| compound | symmetry | system | method | remark | result | experimental value |
|---|---|---|---|---|---|---|
| Cd₂Te₃Zn | P1 | copper-for-zinc substitution (site 2 of 2), 1 in 4 | TM | doubtful: it includes the strain energy of another functional's geometry | ΔE_sub 1.19 eV | - |
| MgPSe3 | R-3 | sheet, 3 layers | r2SCAN+D3(BJ) | - | energy of cleavage 0.30 J/m² | - |
| F₆HfMn | Fm-3m | neutral antisite hafnium on the manganese sublattice, 32-atom cell | r2SCAN | - | average outward breathing displacement of the defect's nearest neighbours -0.020 Å; maximum host-atom displacement 0.020 Å | - |
| N₇Sc₆Y | Immm | - | SevenNet-0+D3(BJ) (machine-learned potential) | - | isotropic shear modulus μ (Hill approximation) 105.6 GPa; E_Hill 268.9 GPa; polycrystalline Poisson's ratio ν (Hill average) 0.273 | - |
| In₂Ni₆SbSn | P-6m2 | - | PBEsol | without LO-TO splitting | highest optical phonon frequency at Γ 297 cm-1 | - |
| CaTi2O4-type Al₂MgO₄ | - | iron-for-magnesium substitution, 1 in 6 | TASK | - | net μ_spin per cell 3.959 μ_B; maximum local spin moment 3.691 μ_B | - |
| Al₃As₄Ga₂P | Imm2 | - | HSE06 | - | atomic volume 22.3 Å³/atom | - |
| Hf₂O₈TiW | Cmm2 | - | PET-OMat-S (machine-learned potential) | - | atomic volume 12.1 Å³/atom | - |
| Mo₅N₆W | R32 | neutral tungsten vacancy, 48-atom cell | HSE06 | - | DOS near EF (about ±0.4 eV) 0.402 states/eV per atom | - |
| AsNSr₂Zn | P2₁/m | (100) facet, 6.5 Å film | TM | - | ionisation energy 2.16 eV | - |
| SrY2O4 | Fd-3m | - | BLYP | - | reciprocal of the direction-averaged inverse hole effective mass 1.579 m₀ | - |
| palmierite-type O₈Sr₃V₂ | - | - | HSE06 | - | atomic volume 14.2 Å³/atom | volume = 14.10 Å³/atom (diffraction) |
| AgCd₂InS₄ | I-42m | lead-for-indium substitution, 1 in 5 | vdW-DF-cx | doubtful: the moment doesn't fit the electron count, so bands are partly filled on this k-mesh | net μ_spin per cell 0.749 μ_B; maximum local spin moment 0.086 μ_B | - |
| As₂CuK₂Rb₃ | R-3m | - | GAM | - | isotropic shear modulus μ (Hill approximation) 6.34 GPa; E_Hill 16.47 GPa; elastic stiffness constant C11 25.38 GPa; elastic stiffness constant C12 10.12 GPa; elastic stiffness constant C13 5.41 GPa; elastic stiffness constant C33 30.43 GPa | - |
| Pt₅SSe₄Te₅ | P3m1 | neutral copper interstitial, 45-atom cell, from the pure elements | r2SCAN | doubtful: it includes the strain energy of another functional's geometry | formation energy E_f 1.03 eV | - |
| HfNiSc | Pnma | - | r2SCAN | - | length of lattice vector a 6.425 Å; lattice constant b 4.502 Å; c 7.665 Å; crystal density 8.452 g/cc; nearest-neighbor distance averaged over all atoms 2.506 Å; minimum interatomic distance 2.486 Å | - |